| Compound | Method | Theoretical Vickers hardness (H<sub>v</sub>, empirical model) [GPa] | Polycrystalline longitudinal elastic wave velocity v<sub>l</sub> [km/s] | Polycrystalline transverse sound velocity [km/s] | Debye temperature from elastic constants [K] | lab value |
|---|---|---|---|---|---|---|
| zinc-blende gallium antimonide | SevenNet-l3i5 (machine-learned potential) | 2.564 | 2.950 | 1.770 | 189.0 | hardness 450 kgf/mm² (zincblende), longitudinal speed of sound 4.3 km/s, transverse speed of sound 2.52 km/s, Debye temperature 269 K (from the low-temperature elastic constants, on a single crystal) |
| zinc-blende gallium(III) arsenide | PET-OMat-S (machine-learned potential) | 5.761 | 4.670 | 2.752 | 315.5 | Knoop hardness 750 kgf/mm², or 7.35 GPa (cubic, 298 K), longitudinal speed of sound 5.12 km/s, transverse speed of sound 3.35 km/s (300 K), Debye temperature 360 K (300 K) |